Measurements on undoped Ba5Nb4O15 (layered perovskite, P-3m1) find a band gap of 3.85 eV. Co substituting for Nb (3-fold site) in Ba5Nb4O15 (P-3m1) (1 in 4) was studied in LDA (remark: doubtful), where its theoretical max. energy gap near E_F equals 0.720 eV.

Within HSE06+D3(BJ), a vanadium atom occupying a Mo lattice site in rhombohedral moly disulfide (1-in-12 replacement) is found to have a theoretical max. energy gap near E_F of 1.076 eV and a theoretical ε(lowest unoccupied) − ε(highest occupied) of 0.000 eV.

Measurements on ZnSiP2 (I-42d) find a band gap of 2.1 eV (chalcopyrite, earlier experiments on single crystals). Within PBEsol+D3(BJ), chalcopyrite-type zinc silicon diphosphide is found to have a theoretical max. energy gap near E_F of 1.184 eV and a theoretical ε(lowest unoccupied) − ε(highest occupied) of 1.184 eV.

In experiments on Cu2ZnSiS4 (Pmn21), the band gap is 2.99 eV (wurtz-stannite, indirect, E perpendicular to c, extrapolated to 0 K). Cu2ZnSiS4 (Pmn21) was studied in vdW-DF-cx, where its theoretical max. energy gap near E_F equals 1.398 eV and its theoretical ε(lowest unoccupied) − ε(highest occupied) equals 1.398 eV.

Experiment gives undoped CuInS2 (I-42d) a band gap of 1.54 eV (direct). Sb_Cu in roquesite (copper indium disulfide) (1-in-8 replacement) was studied in r2SCAN, where its theoretical max. energy gap near E_F equals 0.444 eV and its theoretical ε(lowest unoccupied) − ε(highest occupied) equals 0.444 eV.

Neutral V_P (next to 4 Ga) in ordered Ga0.75Al0.25P0.75As0.25 (Pm) (32 atoms/cell) was studied in PBEsol, where its theoretical max. energy gap near E_F equals 0.299 eV and its theoretical ε(lowest unoccupied) − ε(highest occupied) equals 0.000 eV.

CsSbCl6 (caesium hexachloroantimonate) (R-3) was studied in HSE06, where its theoretical max. energy gap near E_F equals 3.375 eV and its theoretical ε(lowest unoccupied) − ε(highest occupied) equals 3.355 eV.

A neutral Xe interstitial in Ga4AlP5 (R3m) (40-atom cell) was studied in PBE0@PBE, where its theoretical max. energy gap near E_F equals 1.562 eV and its theoretical ε(lowest unoccupied) − ε(highest occupied) equals 1.562 eV.

Within DD-r2SCANH, ordered InP0.5As0.5 (P3m1) is found to have a theoretical max. energy gap near E_F of 0.876 eV and a theoretical ε(lowest unoccupied) − ε(highest occupied) of 0.876 eV.

In experiments on undoped MgTiO3 (geikielite, R-3), the band gap is 3.7 eV. Cu substituting for Ti in geikielite (MgTiO3) (R-3) (25% Cu) was studied in HSE06 (remark: doubtful: the cells may be in different spin or electronic states, so their differences needn't come from the stated change), where its theoretical max. energy gap near E_F equals 2.352 eV, its theoretical ε(lowest unoccupied) − ε(highest occupied) equals 0.000 eV and its largest atomic spin magnetic moment equals 0.738 μB.

Neutral He_i in SnSb4Se7 (P2_1/m) (48 atoms/cell) was studied in r2SCAN, where its theoretical max. energy gap near E_F equals 0.459 eV and its theoretical ε(lowest unoccupied) − ε(highest occupied) equals 0.459 eV.

A neutral H vacancy (site 2 of 2) in RbH4VO2F4 (C2/c) (24-atom cell) was studied in r2SCAN, where its theoretical max. energy gap near E_F equals 2.743 eV and its theoretical ε(lowest unoccupied) − ε(highest occupied) equals 0.231 eV.

MgZn6O7 (I-4m2) was studied in DD-RSH-CAM, where its theoretical max. energy gap near E_F equals 4.230 eV and its theoretical ε(lowest unoccupied) − ε(highest occupied) equals 4.230 eV.

Se_Te in Cu2HgSnTe4 (I-42m) (1-in-16 replacement) was studied in HSE06, where its theoretical max. energy gap near E_F equals 0.415 eV and its theoretical ε(lowest unoccupied) − ε(highest occupied) equals 0.415 eV.

Within HSE06, O substituting for S (3-fold site) in SnGe4S2Te3 (Cm) (1 in 6) (remark: doubtful: the cells may differ in a second way, such as a distortion that only some of them made, so their differences needn't come from the stated change) is found to have a theoretical max. energy gap near E_F of 1.102 eV and a theoretical ε(lowest unoccupied) − ε(highest occupied) of 1.102 eV.

As measured, undoped Ga2S3 (Cc) has a band gap of 3.2 eV. Within HSE06, Ti_Ga (site 1 of 2) in hexagonal digallium trisulfide (P6_1) (1-in-12 replacement) is found to have a theoretical max. energy gap near E_F of 2.348 eV, a theoretical ε(lowest unoccupied) − ε(highest occupied) of 2.348 eV, a total spin moment m_s of the cell of 1 μB and a largest atomic spin magnetic moment of 0.831 μB.

Within HSEsol, neutral V_As (site 5 of 8) in ordered In0.125Ga0.625Al0.25As (R3m) (48 atoms/cell) (remark: doubtful: a hybrid seldom loses a moment, so this one has probably kept a false state from its start) is found to have a theoretical max. energy gap near E_F of 0.758 eV, a theoretical ε(lowest unoccupied) − ε(highest occupied) of 0.000 eV, a total spin moment m_s of the cell of 0.000 μB and a largest atomic spin magnetic moment of 0.001 μB.

Within HSEsol, an atomically thin sheet of ScBiSb2Se6 is found to have a theoretical max. energy gap near E_F of 1.298 eV and a theoretical ε(lowest unoccupied) − ε(highest occupied) of 1.298 eV.

Within r2SCAN+rVV10, neutral V_Mg (next to 1 S and 3 Te) in Mg2Zn5STe6 (R3m) (42 atoms/cell) is found to have a theoretical max. energy gap near E_F of 1.111 eV and a theoretical ε(lowest unoccupied) − ε(highest occupied) of 0.000 eV.

In experiments on Zr2N2S (P63/mmc), the optical gap is 2.9 eV (film, nanostructure, 99 nm, ellipsometry). P_N in Zr2N2S (P-3m1) (1-in-12 replacement) was studied in r2SCAN, where its theoretical max. energy gap near E_F equals 0.407 eV and its theoretical ε(lowest unoccupied) − ε(highest occupied) equals 0.407 eV.

In_Si (site 6 of 8) in GeSi11 (Fmm2) (1-in-33 replacement) was studied in DD-r2SCANH (remark: doubtful: the cell may not be fully relaxed), where its theoretical max. energy gap near E_F equals 0.483 eV.

Within HSE06, Zr_Hf in a sheet of HfS2 (hafnium(IV) sulfide) (1-in-16 replacement) is found to have a theoretical max. energy gap near E_F of 1.889 eV and a theoretical ε(lowest unoccupied) − ε(highest occupied) of 1.889 eV.

Within r2SCAN0, neutral V_Au in CsRbAuP (Amm2) (32 atoms/cell) (remark: doubtful) is found to have a theoretical max. energy gap near E_F of 1.076 eV and a theoretical ε(lowest unoccupied) − ε(highest occupied) of 1.076 eV.

Within r2SCAN+rVV10, Li_B in chalcopyrite CuBSe2 (1-in-10 replacement) is found to have a theoretical max. energy gap near E_F of 1.847 eV and a theoretical ε(lowest unoccupied) − ε(highest occupied) of 0.000 eV.